formula & symmetry & system & functional & remark & result & lab value \\
\hline
trigonal ZnMgSe$_{2}$ & P3m1 & - & PBE & - & calculated band gap 1.80 eV & - \\
monoclinic ScYSi$_{2}$O$_{7}$ & C2 & (010) plane strained biaxially by +3% & GW (G0W0 from PBEsol) & - & calculated band gap 6.99 eV & - \\
CuAu-I InAlAs$_{2}$ & - & +1.6% uniaxial strain parallel to [110] & PBE & - & hole mass (harmonic mean over directions) 0.113 m_e; energy relative to the unstrained cell 1.276 meV/atom; uniaxial stress, positive in tension 0.975 GPa & - \\
rhombohedral FeRuBi$_{2}$O$_{6}$ & R3 & (0001) plane strained biaxially by -3.6% & PBEsol & - & magnetic moment 0.40 μB per atom & - \\
monoclinic GaInAsSb & Pm & - & PBE & - & density 5.316 g/cm³; mean distance to the nearest neighbour 2.614 Å & - \\
ilmenite-type MnSnO3 & R-3 & +3% biaxial strain in the (0001) plane & PBEsol & - & largest spin moment on one atom 4.036 μB; energy relative to the unstrained cell 19.33 meV/atom; mean in-plane stress, positive in tension 8.540 GPa & - \\
tetragonal Hf$_{3}$PbSr$_{2}$O$_{9}$ & P4/mmm & at 4 GPa & LAK & doubtful & hole mass (harmonic mean over directions) 1.645 m_e & - \\
rhombohedral Al$_{2}$Cd$_{4}$CuIr & R3m & - & PBEsol & - & volume 19.1 Å³ per atom & - \\
GeBi3SbTe7 & P3m1 & +1.2% biaxial strain in the (0001) plane & rev-vdW-DF2 & doubtful: the gap is so narrow that the bands may be inverted & hole mass (harmonic mean over directions) 0.068 m_e & - \\
monoclinic Co$_{4}$SrBa$_{3}$O$_{12}$ & Pm & magnetic ordering: ferromagnetic & PBEsol & - & formation energy -1.92 eV per atom & - \\
rhombohedral B$_{7}$P$_{3}$Sb$_{4}$ & R3m & - & PET-MAD-S 1.6+D3(BJ) (machine-learned potential) & - & bulk modulus 133 GPa & - \\
beta-ZrSi & Cmcm & (010) plane strained biaxially by -1.5% & LDA & - & density of states within about 0.2 eV of the Fermi level 0.259 states/eV per atom; energy relative to the unstrained cell 8.858 meV/atom; mean in-plane stress, positive in tension -5.851 GPa & - \\
orthorhombic AlGaNAs & Pmm2 & (001) plane strained biaxially by +2.25% & PBE & - & longest distance from As to its first shell of neighbours 2.419 Å; strain normal to the (001) plane -2.730 % & - \\
rhombohedral Cd$_{2}$SSe & R$\bar{3}$m & (0001) plane strained biaxially by +0.8% & PBE & - & volume 22.4 Å³ per atom & - \\
monoclinic Pd$_{2}$Pt$_{2}$GeSi$_{3}$ & Pm & at 5 GPa & SCAN & - & calculated band gap 0.00 eV & - \\
rhombohedral B$_{6}$N$_{5}$P & R32 & - & PBE0@PBE & - & calculated smallest direct gap 3.463 eV & - \\
CaF2-type CoSi$_{2}$ & - & (110) plane strained biaxially by -0.75% & PBEsol & - & volume 12.4 Å³ per atom & unstrained CoSi2 (Fm-3m): volume = 12.87 Å³/atom (diffraction) \\
hexagonal BN & P$\bar{6}$m2 & WC-type before relaxation & rev-vdW-DF2 & - & density of states within about 0.2 eV of the Fermi level 0.219 states/eV per atom; mean Fermi velocity 8.606 10⁵ m/s; energy relative to the P-6m2 structure 2536 meV/atom & - \\
trigonal PdPtNa$_{4}$C$_{4}$ & P$\bar{3}$m1 & - & PET-OMat-S (machine-learned potential) & - & shear modulus (Hill average) 22.70 GPa; Young's modulus (Hill average) 58.95 GPa; elastic constant C11 50.27 GPa; elastic constant C12 20.42 GPa; elastic constant C13 14.15 GPa; elastic constant C33 371.7 GPa & - \\
Co3AgCuIn & P3m1 & - & MACE-MPA-0 (machine-learned potential) & - & formation energy 0.36 eV per atom & - \\
trigonal PtPdTe$_{2}$ & P$\bar{3}$m1 & - & WC & - & density of states within about 0.2 eV of the Fermi level 0.515 states/eV per atom; mean Fermi velocity 5.802 10⁵ m/s & - \\
cubic Ag$_{2}$O & Pn$\bar{3}$m & - & r²SCAN & - & volume 17.9 Å³ per atom & volume = 17.50 Å³/atom (diffraction) \\
rhombohedral Nb$_{3}$N$_{2}$ & R$\bar{3}$m & - & SevenNet-l3i5 (machine-learned potential) & - & volume 12.7 Å³ per atom & - \\
SiGe5Sb8 & Pm & - & r²SCAN & - & density 4.814 g/cm³; mean distance to the nearest neighbour 2.679 Å; lattice constant a 11.04 Å; lattice constant b 4.406 Å; lattice constant c 11.13 Å; β of the conventional cell 119.6 ° & - \\